DFT results

Crystal & Symmetry & System & Theory & Remark & Result & observed \\
\hline
Ru-Ni-Pd compound RuNiPd$_{4}$ & Amm2 & - & r2SCAN meta-GGA & - & net magnetization 0.73 Bohr magnetons per atom & - \\
Ta4Nb3W & P4/mmm & - & PET-MAD-S 1.6 (machine-learned potential) & - & polycrystalline shear modulus in the Voigt-Reuss-Hill approximation 33.72 GPa; polycrystalline Young's modulus (Hill) 93.25 GPa; elastic stiffness constant C$_{11}$ 175.3 GPa; elastic stiffness constant C$_{12}$ 112.2 GPa; elastic stiffness constant C$_{13}$ 113.5 GPa; elastic stiffness constant C$_{33}$ 166.1 GPa & - \\
Cu3Sn & I4/mmm & - & HSE06 hybrid DFT & - & mean atomic volume 14.4 Å³ per atom & Cu3Sn (Cmcm): volume = 14.27 Å³/atom (293 K, diffraction) \\
barium scandium nitride Ba$_{7}$Sc$_{3}$N$_{2}$ & I4/mmm & - & r2SCAN meta-GGA & - & heat of formation 0.14 eV per atom & - \\
Be-Co-Ir-Al compound Be$_{8}$CoIrAl$_{2}$ & P-4m2 & +0.5% uniaxial strain along [100] & HSE06 hybrid DFT & doubtful: the k-points may have missed a band edge, or a crossing of bands & theoretical direct band gap 0.965 eV & - \\
MnMgSTe & P4/mmm & - & HSE06 hybrid DFT & not the ground state & N(E) within ~0.2 eV of E$_{F}$ 0.040 states/eV per atom; spin polarisation in the vicinity of the Fermi level 37.46 %; maximum local spin moment 4.485 μB & - \\
In$_{2}$AlPdRh$_{2}$Zr$_{3}$ & Amm2 & +2% biaxial strain in the (001) plane, other dimensions held & BEEF-vdW & - & theoretical bandgap 0.00 eV & - \\
niobium oxide NbO$_{2}$ & I4$_{1}$/amd & - & MACE-MPA-0 (machine-learned potential) & - & heat of formation -2.60 eV per atom & NbO2 (I41/a): formation enthalpy = -795.7 kJ/mol, or -2.749 eV/atom (298 K) \\
hafnium zirconium titanium telluride HfZrTiTe$_{6}$ & Cm & +1% uniaxial strain along [010] & rev-vdW-DF2 & - & mean atomic volume 28.9 Å³ per atom & - \\
scandium nickel aluminum silicide Sc$_{2}$Ni$_{4}$AlSi$_{3}$ & P-4m2 & - & revTPSS & - & N(E) within ~0.2 eV of E$_{F}$ 0.574 states/eV per atom & - \\
Mo$_{2}$SSe$_{2}$Te & P3m1 & +2% biaxial strain in the (0001) plane & r²SCAN+rVV10 & - & out-of-plane strain ε$_{⊥}$ for the (0001) orientation -0.934 % & - \\
C$_{6}$Br$_{4}$O$_{6}$Ru$_{2}$ & C2/m & at 4 GPa & HSE06+D3 & - & theoretical direct band gap 3.459 eV & - \\